WC predicts that rhombohedral CsScS2 (space group #160) has an average volume per atom of 25.0 Å³ per atom.

rVV10 gives monoclinic LaHTeSe (space group #6) an average volume per atom of 27.9 Å³ per atom.

EAM (force field) gives NiCu3 (space group Pm-3m) an average volume per atom of 11.6 Å³ per atom.

AM05+SOC gives NiAs-type NbS (space group P63/mmc) an average volume per atom of 15.2 Å³ per atom. In experiments on NbS (P63/mmc), the volume is 15.42 Å³/atom (diffraction).

r2SCAN+SOC gives cubic Fr2PdH6 (space group #225) (under 1 GPa pressure) an average volume per atom of 20.0 Å³ per atom.

DFT (LDA) gives monoclinic CsNaGe2H6 (space group #6) an average volume per atom of 16.6 Å³ per atom.

DFT-HSE06 predicts that rhombohedral Pb5S4Se (space group #166) has an average volume per atom of 27.1 Å³ per atom.

DFT-r2SCAN predicts that CaHf2Ir2 (space group Fmmm) has an average volume per atom of 21.9 Å³ per atom.

DFT-PBEsol gives tetragonal Ca3Zn2Ga (space group #123) an average volume per atom of 23.6 Å³ per atom.

DFT (LDA) gives tetragonal Cd2SeTe (space group #122) an average volume per atom of 30.0 Å³ per atom.

PET-OMat-S (machine-learned potential) gives MnP-type rhodium monoarsenide an average volume per atom of 15.9 Å³ per atom. In experiments on it, the volume is 15.09 Å³/atom (diffraction).

DFT-PBEsol predicts that SiS2 (space group P6322) has an average volume per atom of 27.7 Å³ per atom. Experimentally, SiS2 (I-42d) has a volume of 21.34 Å³/atom (diffraction).

DFT-r2SCAN gives orthorhombic CsKMg2SbAs (space group #44) an average volume per atom of 32.6 Å³ per atom.

LAK gives BaMgSi (space group P4/nmm) an average volume per atom of 28.6 Å³ per atom. In the lab, it shows a volume of 27.88 Å³/atom (diffraction).

DFT-r2SCAN predicts that cubic Cs3SO4H (space group #215) has an average volume per atom of 23.8 Å³ per atom.

DFT-HSE06 predicts that tetragonal Y2GeS (space group #122) has an average volume per atom of 31.7 Å³ per atom.